ZnGeO3 (space group C2/c), +2.4% axial strain in the [001] direction
functional: PBE
cell volume per atom: 12.8 Å3/atom

Ge3Se2O4 (space group C2)
functional: SCAN
calculated minimum direct band gap: 1.555 eV

Bi2Te3 (space group R-3m)
functional: LDA
lowest zone-centre optic mode frequency (negative when imaginary): 43.51 cm⁻¹

Cu2Al2SSe3 (space group C2), on the lattice of Cu2Ga2SSe3
functional: HSE06
calculated band-gap energy: 2.19 eV

rock salt NaBr (space group Fm-3m)
functional: PBEsol
cell volume per atom: 26.1 Å3/atom
experiment: volume 26.65 Å³/atom (305 K, diffraction)

hexagonal MnFeP
functional: PET-OMat-S (machine-learned potential)
C44: 113.4 GPa
Poisson's ratio (Hill): 0.266
longitudinal wave velocity of the polycrystalline aggregate: 6.728 km s⁻¹
polycrystalline shear wave velocity: 3.799 km s⁻¹
Debye temperature Θ_D from the average sound velocity: 560.4 K

alpha-quartz SiO2
functional: r2SCAN+D4
calculated band-gap energy: 6.66 eV
experiment: band gap 8.9 eV (hexagonal, direct)

In2Ga2SSe3 (space group P3m1), (0001)-plane biaxial strain: +1%
functional: SCAN
hole effective mass (harmonic mean over directions): 0.309 m₀

NaCl-type NaH, (001)-plane biaxial strain: -2.25%
functional: PBEsol
lowest zone-centre optic mode frequency (negative when imaginary): 460.8 cm⁻¹
mean electronic dielectric constant ε_∞: 3.264
direction-averaged n(0): 1.807
optical anisotropy Δn (n_e − n_o): 0.019
experiment: unstrained NaH (Fm-3m): refractive index 1.47 (at 589 nm, 298 K)

CdHgCl2Br2 (space group Pm)
functional: PBE+D3(BJ)
configurational energy relative to the ordered P21/m structure containing 0% unlike pairs: 0.079 meV atom⁻¹

In4AlP2Sb3 (space group Imm2), +0.5% biaxial strain in the (001) plane
functional: r2SCAN
a-axis lattice constant: 4.402 Å
cell parameter along the b axis: 4.432 Å
lattice parameter c: 30.82 Å
mass per unit volume: 5.046 g/cm3
mean nearest-neighbour (NN) spacing: 2.665 Å
shortest Al–X distance (X in the first shell): 2.491 Å

Sr2Nb2O7 (space group Cmc21), (100)-plane biaxial strain: -1.5%
functional: PET-OMAD-S (machine-learned potential)
cell volume per atom: 13.4 Å3/atom
experiment: unstrained Sr2Nb2O7 (Cmc21): volume 13.58 Å³/atom (diffraction)